First-principles data

compound & symmetry & case & experimental value & theory & result \\
\hline
tetragonal ZnP$_{2}$ & - & - & a = 5.066, c = 18.532 Å (diffraction), density = 3.51 g/cm³ (tetragonal) & PBEsol & lattice constant a 5.027 Å; lattice constant c 18.37 Å; density 3.644 g/cm³; mean distance to the nearest neighbour 2.226 Å; shortest distance between two atoms 2.172 Å \\
MoReSe4 & Cm & - & - & rev-vdW-DF2 & lattice constant a 13.23 Å; lattice constant b 3.255 Å; lattice constant c 5.730 Å; density 8.143 g/cm³; mean distance to the nearest neighbour 2.523 Å; β of the conventional cell 98.69 ° \\
TaWCo$_{6}$ & P$\bar{6}$m2, #187 & - & - & PBE & lattice constant a 5.134 Å; lattice constant c 4.124 Å \\
Ti$_{3}$Mo$_{3}$C$_{4}$Si$_{2}$ & P3m1, #156 & substitutional Hf on the Mo site (site 2 of 3), x_Hf = 11.1% & - & PBEsol & lattice constant a 3.051 Å; lattice constant c 17.58 Å; mean distance from the doped site to its 3 nearest neighbours 2.210 Å; change in volume per atom 1.167 % \\
NiSi2 & Fm-3m & As substituting for Si, 1 in 16 & - & PBE & lattice constant a 5.478 Å; mean distance from the doped site to its 4 nearest neighbours 2.427 Å; change in volume per atom 1.876 % \\
PdCoO$_{2}$ delafossite & - & - & a = 2.831, c = 17.746 Å (delafossite 3R, hexagonal setting, powder X-ray diffraction) & LDA & lattice constant a 2.787 Å; lattice constant c 17.49 Å \\
wurtzite CdS & P6$_{3}$mc, #186 & substitutional Se on the S site, 1 of 18 replaced & - & PBEsol & lattice constant a 4.140 Å; lattice constant c 6.737 Å; mean distance from the doped site to its 4 nearest neighbours 2.617 Å; change in volume per atom 0.744 % \\
ordered Mg$_{0.5}$Cd$_{0.5}$Te & R3m, #160 & substitutional Ga on the Cd site, 1 of 7 replaced & - & PBE & lattice constant a 4.652 Å; lattice constant c 22.67 Å; mean distance from the doped site to its 4 nearest neighbours 2.819 Å; change in volume per atom 0.067 % \\
ThAu2Al2 & P4/nmm & - & - & r2SCAN & lattice constant a 4.397 Å; lattice constant c 10.41 Å \\
ordered W$_{0.5}$Mo$_{0.5}$Pt & Pmm2, #25 & substitutional Au on the Pt site (site 1 of 2), x_Au = 6.25% & - & PBEsol & lattice constant a 2.729 Å; lattice constant b 4.469 Å; lattice constant c 4.924 Å; mean distance from the doped site to its 12 nearest neighbours 2.791 Å; change in volume per atom 0.383 % \\
CuAlNCl & P3m1 & - & - & PBE & lattice constant a 3.240 Å; lattice constant c 6.255 Å; density 4.087 g/cm³; mean distance to the nearest neighbour 2.036 Å; shortest distance between two atoms 1.896 Å \\
CuCr$_{2}$Se$_{4}$ & I4$_{1}$/amd, #141 & substitutional In on the Cu site, 1 of 4 replaced & - & PBE & lattice constant a 7.461 Å; lattice constant c 10.54 Å; mean distance from the doped site to its 4 nearest neighbours 2.593 Å; change in volume per atom 4.119 % \\